Calculated properties

- ZnTe (space group F-43m): GGA-PBEsol atomic volume 28 A^3/atom [experiment: volume = 28.22 Å³/atom (diffraction)]
- RbAg3Br4 (space group Pm-3m): GGA-PBE atomic volume 29 A^3/atom
- rock-salt ZrC (space group Fm-3m): GGA-PBEsol atomic volume 13 A^3/atom [experiment: volume = 12.98 Å³/atom (298 K, diffraction)]
- Al₂InNAs₂ (space group I4̄m2, #119), -1% (001) biaxial strain: GGA-PBE atomic volume 20 A^3/atom